First-principles data

1. As2SeOBr2 in Pm: rVV10 min. optical phonon freq. at Γ (imag. as negative) -176.3 cm⁻¹
2. Ba3PtPd8 in R-3m: PET-OMAD-S (machine-learned potential) min. optical phonon freq. at Γ (imag. as negative) 61.93 cm⁻¹
3. FeCo2Ni9 in P4/mmm: DFT-r2SCAN min. optical phonon freq. at Γ (imag. as negative) 111.3 cm⁻¹
4. V15Cr in Cmmm: PET-OMat-S (machine-learned potential) min. optical phonon freq. at Γ (imag. as negative) 87.69 cm⁻¹
5. TaW2C in Cmmm: DFT-PBEsol min. optical phonon freq. at Γ (imag. as negative) 96.94 cm⁻¹
6. C2N4O4S3 in C2/c: HSE06+D3(BJ) min. optical phonon freq. at Γ (imag. as negative) 35.37 cm⁻¹
7. Ce2FeRuSi2 in P-4m2: MACE-MPA-0 (machine-learned potential) min. optical phonon freq. at Γ (imag. as negative) 88.23 cm⁻¹
8. RbBaRhF6 in F-43m: DFT (LDA) min. optical phonon freq. at Γ (imag. as negative) 93.82 cm⁻¹
9. InAlSe2 in C2/c: SevenNet-l3i5 (machine-learned potential) (remark: doubtful: it relaxed to a cell whose proportions differ from the given one's by over 8%) min. optical phonon freq. at Γ (imag. as negative) 33.74 cm⁻¹
10. LaW2SiGeC in P4mm: PET-OMat-S (machine-learned potential) min. optical phonon freq. at Γ (imag. as negative) 101.2 cm⁻¹
11. Ag2HfCl6 in R-3: rev-vdW-DF2 min. optical phonon freq. at Γ (imag. as negative) 19.51 cm⁻¹
12. cristobalite-type germanium dioxide in P41212: DFT-PBEsol min. optical phonon freq. at Γ (imag. as negative) 71.25 cm⁻¹, average electronic part of the relative permittivity 2.959, long-wavelength refractive index n∞ averaged over polarisation directions 1.720, extraordinary minus ordinary refractive index -0.008; vs expt.: GeO2 (P42/mnm): electronic permittivity 4.1 (in the basal plane); GeO2 (hexagonal, P3121): size of the birefringence 0.04; GeO2 (quartz, P3121): refractive index 1.735